- LaSe₂ (lanthanum selenide) [C2/m]: WC calculated Eg (direct) 1.649 eV
- NaAgCdSiTe4 [I-4]: HISS calculated Eg (direct) 2.400 eV
- Rb2SnBr6 [I4/m]: B1WC calculated Eg (direct) 2.467 eV
- HfO₂ (hafnium oxide) [Pca2₁], at p = 5 GPa: DSH calculated Eg (direct) 7.218 eV [measured: HfO2 (phase not stated) at ambient pressure: smallest direct gap = 5.9 eV]
- Sc₂InAlN₄ (scandium indium aluminum nitride) [Pm], +0.5% equibiaxial strain in (010): GGA-PBEsol calculated Eg (direct) 2.049 eV
- CsVOBr3Cl [P1]: HSE06 hybrid DFT calculated Eg (direct) 2.099 eV
- macedonite (PbTiO₃), +1.5% strain applied along the [110] axis: WC calculated Eg (direct) 1.804 eV
- ZnCdSSe [Pmc21]: HSE06 hybrid DFT calculated Eg (direct) 2.287 eV [measured: Cd0.5Zn0.5S0.5Se0.5 (wurtzite, P63mc): band gap = 2.43 eV (film, 300 K, optical transmission)]
- LiYS₂ (lithium yttrium sulfide) [I4₁/amd], -0.8% equibiaxial strain in (001): HSE06 hybrid DFT calculated Eg (direct) 2.955 eV
- InGaZnO₄ (indium gallium zinc oxide) [R3m]: DD-RSH-CAM calculated Eg (direct) 4.292 eV [measured: InGaZnO4 (R-3m): band gap = 3.5 eV (single crystal)]
- Hf₂Zr₂S₃Se₅ [P3m1], +1.5% equibiaxial strain in (0001): HISS calculated Eg (direct) 2.240 eV
- GaIn₄N₅ (gallium indium nitride) [Imm2]: M06-SX calculated Eg (direct) 0.977 eV [measured: Ga0.2In0.8N (alloy, P63mc): band gap = 0.98 eV (film, 10 K, photoluminescence)]